Computed values

Q: What does PBEsol give for CoCdCr$_4$O$_8$ (space group F$\bar{4}$3m, no. 216) (remark: not the ground state; doubtful: the gap is so narrow that the bands may be crossed or inverted)?
A: The computed electronic band gap is 0.0 eV.

Q: What does HSEsol give for SnPbGe$_2$Si$_{16}$ (space group Pm, no. 6) (remark: doubtful: the step to a band edge, which was taken from another method's bands, may not hold here)?
A: The computed electronic band gap is 0.0 eV.

Task: estimate the LAK result for GeSc$_4$Te$_7$ (space group P$\bar{3}$m1, no. 164) ((0001)-plane biaxial strain: +0.8%).
Answer: computed electronic band gap 0.7 eV

In experiments on LiInO2 (I41/amd), the optical gap is 4.0 eV (from a Tauc plot, at an unstated temperature, by diffuse reflectance, on a powder).
Task: estimate the HSE06@PBE result for tetragonal lithium indate ((100)-plane biaxial strain: +1.2%).
Answer: computed electronic band gap 3.2 eV

Task: estimate the PBEsol result for a sheet of SnSSe (+2% biaxial strain in its plane).
Answer: computed electronic band gap 0.9 eV

Task: estimate the HSEsol result for ordered Na$_{0.8}$Li$_{0.2}$Br (space group I4/mmm, no. 139) (uniaxial strain ∥ [001]: -1%).
Answer: computed electronic band gap 5.1 eV

Task: estimate the PBE+D3(BJ) result for ZnPbO$_3$ (space group C2/m, no. 12) (remark: doubtful: the gap is so narrow that the bands may be crossed or inverted).
Answer: computed electronic band gap 0.0 eV

Q: What does r2SCAN give for AgCu2Ga (space group P4/mmm)?
A: The computed electronic band gap is 0.0 eV.

Task: estimate the GW (G₀W₀@PBE) result for AlBN$_2$ (space group P$\bar{6}$m2, no. 187) (under 3 GPa pressure).
Answer: computed electronic band gap 3.2 eV

Experimentally, GaP (P63mc) has a band gap of 2.19 eV (nanostructure, film, 10 K, photoluminescence excitation).
Q: What does TASK give for wurtzite gallium(III) phosphide (space group P6$_3$mc, no. 186) (under uniaxial strain of +1.5% in the [1$\bar{1}$00] direction, other dimensions fixed)?
A: The computed electronic band gap is 2.2 eV.

Task: estimate the HSE06@PBE result for ordered Ga$_{0.5}$Al$_{0.5}$N (space group P3m1, no. 156) ((0001)-plane biaxial strain: +1%).
Answer: computed electronic band gap 3.8 eV

In experiments on unstrained Na2PdC2 (P-3m1), the smallest direct gap is 2.09 eV (powder, diffuse reflectance).
Task: estimate the HSE06@PBE result for Na$_2$PdC$_2$ (space group P$\bar{3}$m1, no. 164) ((0001)-plane biaxial strain: +1%).
Answer: computed electronic band gap 1.6 eV

When Si0.5Ge0.5 (alloy, amorphous) is measured, the optical gap is 1.43 eV (film, hydrogenated a-Si,Ge:H, about 50 at.% Ge, magnetron sputtered, Tauc plot).
Q: What does LDA give for ordered Si$_{0.5}$Ge$_{0.5}$ (space group P6$_3$/mmc, no. 194)?
A: The computed electronic band gap is 0.3 eV.

Q: What does HSEsol give for a sheet of cupric fluoride (CuF$_2$) (strained -1.2% along both in-plane axes)?
A: The computed electronic band gap is 4.7 eV.

Q: What does HSE06@PBE give for ordered Mg$_{0.5}$Hg$_{0.5}$S (space group R3m, no. 160) ((0001)-plane biaxial strain: -1.2%)?
A: The computed electronic band gap is 1.7 eV.

Experimentally, unstrained Mg3Sb2 (α, P-3m1) has a band gap of 0.82 eV (298 K).
Task: estimate the PBEsol0 result for alpha-trimagnesium diantimonide (uniaxial strain ∥ [0001]: +1.6%) (remark: doubtful: the k-points may have missed a band edge, or a crossing of bands).
Answer: computed electronic band gap 1.3 eV

Q: What does LDA give for CuGe$_2$Sn$_3$O$_6$ (space group P4mm, no. 99)?
A: The computed electronic band gap is 0.0 eV.

Q: What does LDA give for Li2AuAs (space group Fm-3m)?
A: The computed electronic band gap is 0.0 eV.

Task: estimate the revPBE result for Ba2ZrNbO6 (space group P4/mmm) (-4.5% uniaxial strain along [001]).
Answer: computed electronic band gap 0.0 eV

Experimentally, PbS0.5Se0.5 (alloy, Fm-3m) has a band gap of 0.33 eV (300 K).
Task: estimate the GW (G₀W₀@PBE) result for ordered PbS$_{0.5}$Se$_{0.5}$ (space group P4/nmm, no. 129).
Answer: computed electronic band gap 0.7 eV

Task: estimate the r2SCAN result for ordered Sc$_{0.5}$Al$_{0.5}$N (space group R$\bar{3}$m, no. 166).
Answer: computed electronic band gap 0.9 eV

Q: What does PBE give for LuIn3O6 (space group R3)?
A: The computed electronic band gap is 1.8 eV.

Q: What does r2SCAN give for calcite-type ferrous carbonate (AFM, alternating (0001) planes)?
A: The computed electronic band gap is 0.0 eV.

Q: What does GW (G₀W₀@PBE) give for Tl3TaSe4 (space group I-43m) (on the lattice of Tl3VSe4)?
A: The computed electronic band gap is 2.5 eV.